DFT results

## ScBiO4 in Cmmm, (010) plane strained biaxially by -0.5%
DFT (PBEsol) results
mean atomic volume: 12.8 Å³/atom

## Pb4Hg2Se3Te3 in Cm, under 1.5 GPa
DFT (PBEsol) results
mean atomic volume: 28.0 Å³/atom

## BT2 in Pnma, uniaxial strain ε = +0.8% along [010]
PET-MAD-S 1.6 (machine-learned potential) results
mean atomic volume: 13.8 Å³/atom
lab value: unstrained BaTi2O5 (C2): volume 12.70 Å³/atom (293 K, diffraction)

## SnB2MoO6 in R-3
DFT (PBEsol) results
mean atomic volume: 11.4 Å³/atom